Simulation summary

cubic TiRh$_{3}$H (space group Pm-3m, #221), (111) slab / r2SCAN+rVV10 / surface energy 2.55 J/m2
monoclinic CdGeS$_{3}$ (space group Cc, #9) / HSE06 hybrid DFT / calculated band gap 2.80 eV
Ag2Re3Se6 (space group C2/c), interstitial H / r2SCAN, against HSE06's band edges / defect's donor level, below the conduction-band bottom 1.15 eV / defect's acceptor level, above the valence-band top 0.88 eV / defect's deepest level, from the nearer band edge 0.88 eV
PbFCl-type SrBrF / r2SCAN meta-GGA / volume 22.0 Å³/atom
tetragonal Al$_{2}$CO (space group P-4m2, #115) / HSE06+D3 / formation energy -1.34 eV/atom
tetragonal K$_{2}$PbP$_{4}$O$_{12}$ (space group I-4, #82) / r2SCAN meta-GGA / depth of the self-trapped hole's level 1.91 eV / hole self-trapping energy 0.74 eV
SiO2: α-quartz with 1 F, 2 Ge and 2 O added, and 2 Si removed, in charge state −1, structure 7eeeb1 / our DFT code (PBEsol) / energy from the start -2.60 eV
Pb2(BF4)F3 (space group Cm) / r2SCAN+rVV10 / magnetic moment 0.00 μB/atom
rhombohedral CaAlGeH (space group R-3m, #166) / r2SCAN+rVV10 / volume 18.6 Å³/atom
orthorhombic LaMgAlS$_{4}$ (space group Ama2, #40) / r2SCAN+U, scaled to measurement / energy of Mn²⁺'s emission from r2SCAN+U 1.80 eV
AuCu3-type LaPd$_{3}$ / BEEF-vdW / volume 19.5 Å³/atom [measured: volume = 18.85 Å³/atom (diffraction)]
hexagonal ScRhP (space group P-62m, #189), (11-21) slab / RPBE / adsorption energy of C by RPBE 2.63 eV
monoclinic Be$_{4}$Al$_{5}$B$_{11}$O$_{28}$ (space group P2, #3) / r2SCAN meta-GGA / volume 8.3 Å³/atom
orthorhombic HfSnO$_{4}$ (space group Cmmm, #65) / HSE06 hybrid DFT / calculated band gap 4.11 eV
rhombohedral K$_{2}$Pd$_{3}$Ge (space group R-3m, #166), (0001) slab / r2SCAN meta-GGA / surface energy 0.51 J/m2
GaIn$_{3}$Sb$_{4}$ system at a strain level of −2 percent / VASP (HSE06, coarse mesh) / log10 of the direct electron Auger coefficient Cn -26.71 cm⁶/s / log10 of the direct hole Auger coefficient Cp -26.19 cm⁶/s / height of the lowest X or L valley 0.174 eV
cubic ErYRh$_{2}$ (space group Fm-3m, #225) / r2SCAN meta-GGA (remark: 4f moments left out) / magnetic moment 0.00 μB/atom
rhombohedral Ac$_{2}$AsTe (space group R-3m, #166) / DFT (PBEsol) / magnetic moment 0.00 μB/atom
monoclinic CaAu (space group P2$_{1}$/m, #11), (101) slab / DFT (PBE) / work function 2.62 eV
BaNi12Be6 (space group R-3m), (21-31) surface, no spin / r2SCAN meta-GGA / surface energy 1.97 J/m2
Cu2Zn2O3 (space group C2) / r2SCAN meta-GGA / formation energy -0.98 eV/atom
CsPdTe (space group P21/c) / r2SCAN+rVV10 / density 5.93 g/cm³ / energy above competing phases 35 meV/atom / cohesive energy 3.36 eV/atom
orthorhombic Li$_{2}$PdCl$_{6}$ (space group Fddd, #70), (111) slab / HSE06, with the vacuum from r2SCAN+rVV10 / ionisation energy by HSE06 8.49 eV / electron affinity by HSE06 5.87 eV
ScP (space group F-43m) / r2SCAN+rVV10 / volume 25.8 Å³/atom [measured: ScP (Fm-3m): volume = 18.74 Å³/atom (diffraction)]
CrB-type ThIr / r2SCAN meta-GGA / surface energy of the lowest termination of the easiest face 1.09 J/m² / work function of the lowest termination of the easiest face 3.90 eV
hexagonal Pd$_{9}$P (space group P-62m, #189), (11-20) slab / r2SCAN meta-GGA / surface energy 1.48 J/m2
tetragonal LaPtGe$_{3}$ (space group I4mm, #107) / r2SCAN meta-GGA / magnetic moment 0.00 μB/atom
tetragonal Li$_{2}$BaSiSe$_{4}$ (space group I-42m, #121) / r2SCAN meta-GGA / formation energy -1.43 eV/atom
Rh deposited on Rh(100) at 530 K at a rate of 0.02 ML/s / PBE barriers and bonds in kinetic Monte Carlo / log10 of the islands per cm² 12.56 / seed left bare at 1 ML 12.2 %
cubic AuIn$_{2}$ (space group Fm-3m, #225), (331) slab / DFT (PBE) / surface energy 0.52 J/m2
SmOs2Si2 (space group I4/mmm) / r2SCAN meta-GGA / volume 17.1 Å³/atom
cubic AcRh (space group Pm-3m, #221), (210) slab / DFT (PBE) / surface energy 0.73 J/m2